When Ge1 O4 Zr1 (I41/a) is measured, the volume is 10.41 Å³/atom (diffraction). When orthorhombic Ge1 O4 Zr1 [#65] is calculated with LDA, the volume is 11.0 Å³/atom.
Measurements on Ge1 N2 Zn1 (Pna21) at ambient pressure find a volume of 11.40 Å³/atom (diffraction). When rhombohedral Ge1 N2 Zn1 [#160] (12 GPa) is calculated with PBEsol, the volume is 10.9 Å³/atom.
We ran SevenNet-0 (machine-learned potential) on cubic RbCuF₃ and found that its volume is 14.2 Å³/atom.
When PbRu2HfO6 [P4/mmm] is calculated with LDA, the volume is 11.3 Å³/atom.
In experiments on O2 Ti1 (P42/mnm) at ambient pressure, the volume is 10.41 Å³/atom (diffraction). We ran GFN1-xTB (tight binding) on tetragonal O2 Ti1 [#137] (7.5 GPa) and found that its volume is 9.0 Å³/atom.
When orthorhombic Au2 Cu1 Sn3 [#36] (-1% equibiaxial strain in (001)) is calculated with PBE, the volume is 22.0 Å³/atom.
We ran PET-OMat-S (machine-learned potential) on InGa2N2As [P3m1] and found that its volume is 16.8 Å³/atom.
When WMoC [P3m1] (-1.5% uniaxial strain along [1-100]) is calculated with WC, the volume is 12.3 Å³/atom.